Simulation summary

| Crystal | Space group | System | measured | Functional | Remark | Result |
|---|---|---|---|---|---|---|
| Co3 Fe2 (001) | I4/mmm, #139 | 14.2 Å thick layer | - | MEAM (force field) | - | surface formation energy 2.74 J m⁻² |
| Bi1 S1 Sb1 Se1 Te1 | P2/m, #10 | - | - | HSE06@PBE | - | calculated E_gap 1.02 eV |
| ordered Hf0.5Zr0.5O2 | Pmmn, #59 | neutral hafnium antisite on the zirconium site, 48-atom supercell | - | GGA-PBEsol | - | average outward movement of the atoms coordinating the defect site -0.015 angstrom; maximum displacement of a host atom from its unrelaxed position 0.017 angstrom |
| Al5 W1 | P6322, #182 | indium substituting for aluminum (site 2 of 3), 1 out of 30 | - | GGA-PBE | - | electronic DOS in a window of about ±0.4 eV centered on the Fermi energy 0.194 states/eV per atom |
| Bi5 Sb1 Te9 | Cm, #8 | - | - | PBE+D3(BJ) | - | mean layer spacing 10.08 angstrom |
| rock salt SnTe (001) | - | 12.6 Å thick layer | - | PET-MAD-S 1.6 (machine-learned potential) | - | surface formation energy 0.16 J m⁻² |
| N3 V2 Zr1 (10-10) | P-3m1, #164 | 10.5 Å thick layer | - | r²SCAN | - | electronic DOS in a window of about ±0.2 eV centered on the Fermi energy 0.476 states/eV per atom |
| Al2 As3 Ga1 In2 P2 | Pm, #6 | - | - | PBE0 | doubtful: it includes the strain energy of another functional's geometry | mixing enthalpy with respect to Cm Ga3Al2P2As3 and Cm In3Al2P2As3 -0.146 meV per atom |
| InS | - | P substituting for S in a sheet, 5.56% P | - | r²SCAN | - | ionization energy 6.36 eV |
| BaSe | I4/mmm | neutral Se vacancy, under -0.75% of biaxial strain in the (001) plane, 32-atom cell | - | LDA | - | calculated HOMO-LUMO gap 0.000 eV |
| Ge1 O6 Si2 | C2, #5 | aluminum substituting for silicon, Al doping level: 25% | - | GGA-PBE | - | net magnetic moment of the simulation cell (spin only) 1 μ_B; maximum site-projected spin moment 0.155 μ_B |
| Ge2 Hf1 S8 Zr1 | P422, #89 | nitrogen substituting for sulfur, N doping level: 6.25% | - | optB88-vdW | doubtful | electronic DOS in a window of about ±0.4 eV centered on the Fermi energy 0.165 states/eV per atom |
| K1 La1 O6 Ti2 | Amm2, #38 | fluorine substituting for oxygen (site 2 of 3), F doping level: 8.33% | - | GGA-PBEsol | doubtful: the moment doesn't fit the electron count, so bands are partly filled on this k-mesh | net magnetic moment of the simulation cell (spin only) 0.750 μ_B; maximum site-projected spin moment 0.173 μ_B |
| Al1 Ga4 In1 N6 | Cm, #8 | neutral oxygen at an interstitial site, 36-atom supercell | - | GGA-PBE | - | calculated max. energy gap near E_F 1.289 eV; calculated HOMO-LUMO gap 1.289 eV |
| C1 Ge6 Si1 | P3m1, #156 | gallium substituting for silicon, 1 out of 4 | - | r²SCAN | - | electronic DOS in a window of about ±0.4 eV centered on the Fermi energy 0.119 states/eV per atom |
| Al3 B5 N8 | Cm, #8 | neutral vacancy on the aluminum sublattice (site 1 of 3), 32-atom supercell | - | r²SCAN | doubtful: the moment doesn't fit the electron count, so bands are partly filled on this k-mesh | net magnetic moment of the simulation cell (spin only) 1.448 μ_B; maximum site-projected spin moment 0.484 μ_B |
| Al1 O3 Sc1 | R-3, #148 | - | Al1 O3 Sc1 (perovskite, Pnma): longitudinal speed of sound = 10.08 km/s (isotropic aggregate), transverse speed of sound = 5.72 km/s (isotropic aggregate value) | MACE-MPA-0 (machine-learned potential) | - | elastic stiffness constant C44 98.22 GPa; ν (Hill average) 0.288; isotropic aggregate V_P 9.158 km/s; polycrystalline shear wave velocity 4.995 km/s; θ_D from the mean sound velocity 762.5 K |
| Co1 Cu2 (001) | I4/mmm, #139 | 5.5 Å thick layer | - | GGA-PBEsol | - | surface formation energy 1.88 J m⁻² |
| B1 Co2 | I4/mcm, #140 | - | a = 5.02, c = 4.22 Å (tetragonal CuAl2-type) | GGA-PBEsol | - | a 4.904 angstrom; lattice parameter c 4.189 angstrom |
| Si1 Ti1 (010) | Cmmm, #65 | 12.3 Å thick layer | - | GGA-PBEsol | - | electronic DOS in a window of about ±0.2 eV centered on the Fermi energy 0.696 states/eV per atom |
| C2 Hf3 N1 | C2/m, #12 | - | - | GGA-PBEsol | - | a 14.07 angstrom; unit-cell parameter b 3.232 angstrom; lattice parameter c 6.469 angstrom; mass per unit volume 13.30 g/cm³; mean NN distance 2.274 angstrom; lattice angle β of the conventional cell 103.3 ° |
| Bi4 Pt4 Sc3 Y1 | P-43m, #215 | - | - | PET-OMat-S (machine-learned potential) | - | K_0 87 GPa |
| ordered Zr0.5Ti0.5O2 | P21, #4 | - | - | SevenNet-l3i5+D3(BJ) (machine-learned potential) | - | cell volume per atom 10.8 Å³/atom |
| ZnO | F-43m | Ga substituting for Zn, 1 in 16 | - | PBE+D3(BJ) | doubtful: it includes the strain energy of another functional's geometry | energy of substitution -0.25 eV |
| Ru2 Si2 Y1 (100) | I4/mmm, #139 | 6.2 Å thick layer | - | r²SCAN | - | WF 4.40 eV |
| ScInO3 | R3c | - | - | r²SCAN | - | cell volume per atom 12.2 Å³/atom |
| ordered GaP0.5As0.5 (100) | Pmn21, #31 | 7.9 Å thick layer | - | GGA-PBE | - | ionization energy 5.35 eV |
| TiSn2SiO8 | C2/m | - | - | r²SCAN | - | harmonic average of the effective mass of holes over crystal directions 1.667 m₀ |
| C3 Ge1 Si4 | P-43m, #215 | antimony substituting for silicon, 1 out of 16 | - | LDA | doubtful: it includes the strain energy of another functional's geometry | energy of substitution 2.20 eV |
| Suzuki-type Li6VCl8 | - | - | - | rSCAN | doubtful: it includes the strain energy of another functional's geometry | ΔE_f -2.00 eV/atom |
| S1 Se1 Ta1 | P3m1, #156 | neutral vacancy on the selenium sublattice (site 4 of 4), pure-element reservoirs, 36-atom supercell | - | vdW-DF | doubtful: it includes the strain energy of another functional's geometry | E_f 2.10 eV |
| Mn1 O8 Ti3 | P63mc, #186 | tantalum substituting for titanium, 1 out of 6 | - | GGA-PBEsol | - | net magnetic moment of the simulation cell (spin only) 7 μ_B; maximum site-projected spin moment 3.482 μ_B |